Q: What does DFT (r2SCAN) give for cubic CuTa4S8 [F-43m, cubic]?
A: The volume per atom is 19 Å3/atom.

Q: What does DFT (r2SCAN) give for tetragonal Ta8Pd [I4/mmm, tetragonal]?
A: The volume per atom is 18 Å3/atom.

Task: estimate the DFT (r2SCAN) result for monoclinic Pd4Pt3In [C2/m, monoclinic].
Answer: volume per atom 16 Å3/atom

Task: estimate the r2SCAN+rVV10 result for orthorhombic cesium tetrachloroaluminate [Pnma, orthorhombic].
Answer: volume per atom 31 Å3/atom
Experiment gives CsAlCl4 (Pnma) a volume of 32.35 Å³/atom (diffraction).

Task: estimate the r2SCAN+U+rVV10 result for triclinic TlMgFe2Cl8 [P-1, triclinic].
Answer: volume per atom 25 Å3/atom

Q: What does r2SCAN+U give for orthorhombic Mn3ClF5 [Cmmm, orthorhombic]?
A: The volume per atom is 14 Å3/atom.

Q: What does DFT (r2SCAN) give for orthorhombic KPdPuS3 [Cmcm, orthorhombic]?
A: The volume per atom is 24 Å3/atom.

Q: What does r2SCAN+rVV10 give for Rb3CeHo2S6 [C2/m]?
A: The volume per atom is 28 Å3/atom.

Task: estimate the r2SCAN+rVV10 result for monoclinic Rb2AcNpTe4 [P2/m, monoclinic].
Answer: volume per atom 41 Å3/atom

Q: What does r2SCAN+U give for tetragonal CdV2O4 [I41/a, tetragonal]?
A: The volume per atom is 12 Å3/atom.
In experiments on CdV2O4 (Fd-3m), the volume is 11.74 Å³/atom (diffraction).

Task: estimate the DFT (r2SCAN) result for La3Ag3In8 [Immm].
Answer: volume per atom 25 Å3/atom

Task: estimate the DFT (r2SCAN) result for monoclinic CoNi6Rh2 [C2/m, monoclinic].
Answer: volume per atom 11 Å3/atom

Task: estimate the r2SCAN+rVV10 result for OF2 [Pnma].
Answer: volume per atom 13 Å3/atom

Task: estimate the DFT (r2SCAN) result for cubic AgCo2S4 [Fd-3m, cubic].
Answer: volume per atom 16 Å3/atom

Q: What does DFT (r2SCAN) give for trigonal CsTlIrF6 [P312, trigonal]?
A: The volume per atom is 23 Å3/atom.

Q: What does DFT (r2SCAN) give for trigonal CsKNbF6 [P-31c, trigonal]?
A: The volume per atom is 22 Å3/atom.

Q: What does r2SCAN+rVV10 give for orthorhombic Cs3AlBi2 [Ibam, orthorhombic]?
A: The volume per atom is 46 Å3/atom.

Task: estimate the DFT (r2SCAN) result for Na3Mn2CrS6 [C2/m].
Answer: volume per atom 18 Å3/atom

Task: estimate the r2SCAN+U result for orthorhombic Li2ScTiO4 [Imm2, orthorhombic].
Answer: volume per atom 10 Å3/atom

Q: What does DFT (r2SCAN) give for orthorhombic Ti4FeRu [Amm2, orthorhombic]?
A: The volume per atom is 15 Å3/atom.

Q: What does DFT (r2SCAN) give for orthorhombic CoInZrS3 [Cmcm, orthorhombic]?
A: The volume per atom is 21 Å3/atom.

Q: What does r2SCAN+rVV10 give for In2GaAlTe4 [C2]?
A: The volume per atom is 32 Å3/atom.

Q: What does DFT (r2SCAN) give for Sr2AuSn [P21/m]?
A: The volume per atom is 32 Å3/atom.

Q: What does DFT (r2SCAN) give for orthorhombic La7Pt2Te2 [Imm2, orthorhombic]?
A: The volume per atom is 32 Å3/atom.